DFT results

formula, space group, case, method, remark, calculated bandgap energy [eV], expt.
SnGe₅, "P3m1, trigonal", at 4.5 GPa, HSE, doubtful, 0.2, -
Rh₂Ru₄NbTa, "P4/mmm, tetragonal", -, LDA, -, 0.0, -
NbScSr₂O₆, "R3̄, rhombohedral", -, N12, -, 3.0, -
Pb₆S₃SeTe₂, "C2/m, monoclinic", +1.8% shear strain between [010] and [100], DD-RSH-CAM, -, 0.6, -
PSCl, "P3m1, trigonal", -, HSE06+D3(BJ), -, 1.7, -
dhcp palladium, -, -, HSE12s, -, 0.0, "Pd (Fm-3m): band gap = 0 eV (a metal, no gap)"
MgZn7S6O2, P3m1, -, HSE, -, 2.8, -
Pt₂RuIrO₈, "Immm, orthorhombic", -, HSEsol, "doubtful: the cells may be in different spin or electronic states, so their differences needn't come from the stated change", 0.8, -
Sn₂Au₂LaBa, "P3̄m1, trigonal", "+1.5% uniaxial strain along [0001], other dimensions held", HSE, -, 0.0, -
PtHfSi, "P6₃mc, hexagonal", -, HSE12, -, 0.0, -
Zr₃Ca₂SrN₆, "C2/m, monoclinic", -, vdW-DF2, -, 0.6, -
In3P2Sb, I-4m2, at 3 GPa, B3LYP, -, 1.1, -
Hf₂N₂O, "I4/mmm, tetragonal", -, r²SCAN, -, 2.4, -
GaTa₃, "P4/mmm, tetragonal", -, WC, -, 0.0, -
AsSeBr, "P2₁/m, monoclinic", -, HSE03, -, 1.4, -
YLaH₄, "P4/mmm, tetragonal", 1 + 1 superlattice, GGA-PBEsol, -, 0.0, -
MoKCs₂Cl₆, "Fm3̄m, cubic", -, DD-r2SCANH, -, 6.0, -
Ti4N3O, Cmmm, on the lattice of Zr4N3O, HSE03+SOC, -, 0.0, -
Li₂RbSbBr₆, "R3̄, rhombohedral", -0.8% biaxial strain in the (0001) plane, mBEEF, -, 3.3, -
MoPt2-type Ni₂V, -, -0.8% biaxial strain in the (010) plane, HSE, -, 0.0, -
KCaI2Br, Cmcm, -, DSH, -, 6.3, -
Ru₂GeZn, "P4/mmm, tetragonal", -, r²SCAN, -, 0.0, -
KHO, "P2₁, monoclinic", -, HSE, -, 5.7, -
AlB₃N₄, "P4̄m2, tetragonal", +3% uniaxial strain along [110], evGW0@r2SCAN, -, 4.8, -
AgScTe₂, "P3̄m1, trigonal", -, HSE, -, 0.9, -
BAl₃P₃As, "Pm, monoclinic", -, r²SCAN, -, 1.0, -
Ba2ZrTiO6, Fm-3m, -, LDA, -, 2.2, "Ba2ZrTiO6 (alloy, Pm-3m): band gap = 3.3 eV (diffuse reflectance)"
Ag₅Ba₂SbSe₅S, "Cm, monoclinic", -, r²SCAN, -, 1.0, -
Ti2Mg, C2/m, -, HSEsol, -, 0.0, -
SnMgLi₂Se₄, "P2/m, monoclinic", -, r²SCAN, -, 0.2, SnMgLi2Se4 (orthorhombic): band gap = 2.62 eV
AgCaPO₄, "I4̄, tetragonal", -, r2SCAN+D3(BJ), -, 2.7, -
BaAuAgSn2, F222, -, r²SCAN, -, 0.0, -